Simulation summary

rock salt hafnium nitride, neutral V_N center, cell size N_atoms = 32 by DFT-PBEsol → mean outward displacement of first-shell atoms from the defect site 0.001 angstrom, largest displacement magnitude among host-lattice atoms 0.022 angstrom
YbC6 (P63/mmc, #194), neutral V_C center, cell size N_atoms = 56 by DFT-r2SCAN → DOS near EF (about ±0.4 eV) 0.376 states/eV per atom
HfSSe, neutral V_Se center in a sheet, 36-atom cell, μi = μi(pure element) by SCAN (remark: doubtful: it includes the strain energy of another functional's geometry) → E_form 3.43 eV
InGa2As3 (P3m1) by DFT-PBEsol → atomic volume 24.7 Å³/atom
PbGeCSi (P3m1, #156), (11-20) facet, film thickness 5.7 Å by DFT (LDA) → work function 4.98 eV
ordered Mg0.5Zn0.5Cl2 (C2/m, #12), atomically thin sheet, thickness 1 layer by PBE+D3(BJ) → E_f -1.57 eV/atom
face-centered cubic titanium, (001) facet, film thickness 14.2 Å by DFT-PBEsol → surface energy γ 1.78 J m-2 [lab value: Ti (P63/mmc): mean surface energy = 1.7 J/m²]
potassium triselenide (Cmc21, #36), (110) facet, film thickness 17.9 Å by DFT (LDA) → calculated direct band gap 0.772 eV
PbI2, sheet by DFT-HSE06 → ionisation energy 6.68 eV
L11 NiCu by DFT (LDA) (remark: doubtful) → DOS near EF (about ±0.2 eV) 0.834 states/eV per atom
TiSn2S5Se (P3m1) by PBE+D3(BJ) → unit-cell parameter a 3.603 angstrom, unit cell dimension c 17.35 angstrom
rutile tin dioxide (P42/mnm, #136), (001) facet, film thickness 6.4 Å by HSE06@PBE → calculated energy gap 2.43 eV [lab value: bulk SnO2 (rutile, P42/mnm): band gap = 3.7 eV]
Td-tungsten ditelluride by PBE+D3(BJ) → E_f -0.08 eV/atom [lab value: formation enthalpy = -38 kJ/mol (single crystal, 298.15 K, fluorine combustion calorimetry)]
hexagonal zinc telluride (P63mc, #186) by DFT-PBEsol → atomic volume 28.0 Å³/atom [lab value: volume = 27.59 Å³/atom (diffraction)]
ordered Hf0.25Zr0.75 (P-6m2, #187), (11-20) facet, film thickness 4.8 Å by RPBE → DOS near EF (about ±0.2 eV) 1.567 states/eV per atom
GeSiO4 (Cmmm), (100) surface, 9.2 Å film by WC → calculated direct band gap 2.516 eV